Calculated properties

Li2ThBi2 (space group P-3m1) (at 2 GPa) was studied in TM, where its volume equals 26.2 Å³ per atom.
Within CHGNet 0.3.0 (machine-learned potential), quartz (silicon(IV) oxide) (space group P3_121, #152) is found to have a volume of 13.8 Å³ per atom. When SiO2 (P3121) is measured, the volume is 12.56 Å³/atom (diffraction).
YCo2NiGa4 (space group R-3m, #166) (-0.5% uniaxial strain along [0001]) was studied in r2SCAN, where its volume equals 14.8 Å³ per atom.
TaNi2P2 (space group P-3m1) was studied in SevenNet-l3i5 (machine-learned potential), where its volume equals 13.7 Å³ per atom.